Calculated properties

AM05 gives CdHg2S3 [Cmc21] a volume per atom of 25.1 A^3/atom.
PET-OMat-S (machine-learned potential) predicts that CaSnTe2 [P4/mmm] (-4.5% biaxial strain in the (001) plane) has an elastic strain energy of 50.29 meV per atom and a ⟨σ$_∥$⟩ (tension positive) of -6.109 GPa.
DFT-HSE06 predicts that ZrV$_4$W [No. 216] has a softest optical mode frequency at q = 0 (negative if unstable) of 155.7 cm-1.
rVV10 predicts that BiIn2LaTe6 [Cm] has a softest optical mode frequency at q = 0 (negative if unstable) of 20.33 cm-1.
DFT-r2SCAN gives BaMgPd$_2$Zn$_2$ [No. 164] (under biaxial strain of +1% in the (11$\bar{2}$0) plane) a volume per atom of 21.7 A^3/atom.
DFT-r2SCAN predicts that LiRbTe [F-43m] has a volume per atom of 40.1 A^3/atom.
DFT-r2SCAN predicts that Ta$_4$Zr$_2$C$_3$ [No. 156] has a ρ$_{calc}$ of 11.77 g/cm³, a mean nearest-neighbour distance of 2.218 Å, an a-axis length of 3.166 Å, a unit-cell edge length c of 15.31 Å and an average of the 3 shortest interatomic distances from the Zr site of 2.304 Å.
DFT-PBEsol predicts that V$_3$MoN$_4$ [No. 187] has an incompressibility of 365 GPa.
rVV10 gives GdHAt$_2$ [No. 194] (remark: without LO-TO splitting) a highest optical phonon frequency at Γ of 807 cm-1.
DFT-PBEsol predicts that BN [F-43m] (+0.75% shear strain between [110] and [001]) has an elastic strain energy of 0.471 meV per atom and a shear stress component of 3.422 GPa.
DFT-r2SCAN gives Al$_5$P$_3$AsSb [No. 160] a volume per atom of 22.6 A^3/atom.
r²SCAN+D4 gives In2S3 [R-3c] (+0.5% biaxial strain in the (10-10) plane) a volume per atom of 22.2 A^3/atom. Experimentally, unstrained In2S3 (R-3c) has a volume of 21.83 Å³/atom (diffraction).
DFT-PBEsol gives MgVN2 [R-3m] a softest optical mode frequency at q = 0 (negative if unstable) of 132.8 cm-1.
HISS+SOC predicts that Cs$_2$AuAs [No. 63] (under 6 GPa pressure) has a computed lowest direct bandgap of 1.326 eV.
DFT-r2SCAN gives Li$_2$BaSrSb$_2$ [No. 164] a volume per atom of 30.1 A^3/atom.
DFT-HSE06 gives Cu$_2$HgSnTeSe$_3$ [No. 8] a computed lowest direct bandgap of 0.254 eV.